Calculated properties

We ran GW (G0W0 from PBEsol) on TiAl3 (Pm-3m) (at 12 GPa) and found that its calculated band gap is 0.00 eV. In experiments on TiAl3 (phase not stated) at ambient pressure, the band gap is 0 eV (metallic, no gap).
We ran r2SCAN on Cs3K2AgSb2 (R-3m) (remark: without LO-TO splitting) and found that its maximum zone-center phonon frequency (no LO-TO splitting) is 178 1/cm.
When NbPd2 (Immm) (at 2 GPa) is calculated with r2SCAN (remark: without LO-TO splitting), the maximum zone-center phonon frequency (no LO-TO splitting) is 199 1/cm.
When ZrCl4 (I-42m) is calculated with HSE06+D3, the minimum optical phonon frequency ω_min at the Γ point (imaginary modes negative) is 50.94 1/cm.
When TiCu2Al3 (Pm) is calculated with PET-MAD-S 1.6 (machine-learned potential), the E_form is -0.23 eV/atom.
When Ti5Ag3 (P-4m2) is calculated with PET-OMat-S (machine-learned potential) (remark: without LO-TO splitting), the maximum zone-center phonon frequency (no LO-TO splitting) is 278 1/cm.
We ran PBEsol on FePt2Ni (P4/mmm) and found that its minimum optical phonon frequency ω_min at the Γ point (imaginary modes negative) is 103.0 1/cm.
When rock-salt CdS (Fm-3m) (+2% biaxial strain in the (111) plane) is calculated with SCAN0, the calculated band gap is 2.10 eV. As measured, unstrained CdS (phase not stated) has a band gap of 2.4 eV (bulk crystal).
We ran r2SCAN on C15 MgZn2 (Fd-3m) and found that its atomic volume is 16.0 Å³ per atom. As measured, MgZn2 (P63/mmc) has a volume of 16.23 Å³/atom (diffraction).
We ran HSE12s on TaW2C2 (C2/m) and found that its density of states within about 0.4 eV of the Fermi energy is 0.316 states/eV per atom.
When CoNi2 (Fmmm) is calculated with r2SCAN, the magnetic moment is 1.09 μ_B/atom.
When SrAl2Y (Fm-3m) is calculated with WC, the density of states within about 0.2 eV of the Fermi energy is 0.614 states/eV per atom and the ⟨vF⟩ is 5.021 10⁵ m/s.